[HSE06] Pd6PTe2 (#107): volume = 18 Å³ per atom
[r²SCAN] W3CrMn8 (#156): volume = 12 Å³ per atom
[r²SCAN] LiNb13O33 (C2/m): volume = 14 Å³ per atom
[r²SCAN] Ni2CuIn5 (Imm2): volume = 20 Å³ per atom
[r²SCAN] Pb2ZnTe3 (#71): volume = 31 Å³ per atom
[HSE06+D3(BJ)] 3R-niobium disulfide (#160): volume = 18 Å³ per atom
[LDA] InMnGaF6 (#149): volume = 15 Å³ per atom
[PBEsol] TiMo3 (#225): volume = 15 Å³ per atom
[PET-OMat-S+D3(BJ) (machine-learned potential)] C6H7FO3 (#1): volume = 8 Å³ per atom [measured: volume = 8.39 Å³/atom (150 K, diffraction)]
[PET-MAD-S 1.6+D3(BJ) (machine-learned potential)] Cu2CdGeS2Te2 (#42), -0.75% uniaxial strain along [001]: volume = 23 Å³ per atom
[PBEsol] Zn5Se4Te (#71): volume = 19 Å³ per atom
[r²SCAN] CsRbAgBi (#38): volume = 42 Å³ per atom
[SevenNet-0 (machine-learned potential)] CeZnIn (#194), +1.5% biaxial strain in the (11-20) plane: volume = 24 Å³ per atom
[SevenNet-l3i5 (machine-learned potential)] Co4PtAl5 (P4/mmm), +1.6% biaxial strain in the (001) plane: volume = 12 Å³ per atom
[SevenNet-l3i5 (machine-learned potential)] Hf3Ta2NbN6 (#156): volume = 11 Å³ per atom
[PBEsol] In2Al2BP5 (#8), -2.4% biaxial strain in the (010) plane: volume = 19 Å³ per atom
[rVV10] C7H9NO2S (#1), +1.5% biaxial strain in the (100) plane (remark: doubtful: the cell isn't fully relaxed): volume = 10 Å³ per atom [measured: unstrained C7H9NO2S (P1): volume = 10.14 Å³/atom (295 K, diffraction)]
[SevenNet-l3i5 (machine-learned potential)] HfIrNiSi2 (#66): volume = 15 Å³ per atom
[PBEsol] Ta2Nb5 (I4/mmm), -1% biaxial strain in the (001) plane: volume = 17 Å³ per atom
[r2SCAN+rVV10] Ta3WTi2C6 (P-3m1): volume = 11 Å³ per atom
[CHGNet 0.3.0 (machine-learned potential)] Ba5Bi4 (#64), at 0.5 GPa: volume = 44 Å³ per atom
[optB88-vdW] Sn3Se2Te (#164): volume = 30 Å³ per atom
[LDA] RhPdAs (#129): volume = 15 Å³ per atom
[HSE06] Cs2NiBi2 (#63): volume = 40 Å³ per atom
[PET-OMat-S (machine-learned potential)] Sr2ErPt4Si3 (#115): volume = 20 Å³ per atom
[EAM (force field)] CoAg6Al (#123): volume = 16 Å³ per atom
[r²SCAN] brownmillerite Sr2Fe2O5 (#57): volume = 13 Å³ per atom [measured: Sr2Fe2O5 (Ima2): volume = 13.57 Å³/atom (diffraction)]
[PBEsol] ZrPd3Si5 (#44): volume = 17 Å³ per atom
[PET-MAD-S 1.6 (machine-learned potential)] MgY3Rh3Zn2 (#38): volume = 19 Å³ per atom
[PBEsol] La2CoAg (#11), -0.75% uniaxial strain along [010]: volume = 24 Å³ per atom
[OFR2] HfW2CrN2 (#99): volume = 12 Å³ per atom
[HSE06] ZnPb4Se5 (R-3m): volume = 27 Å³ per atom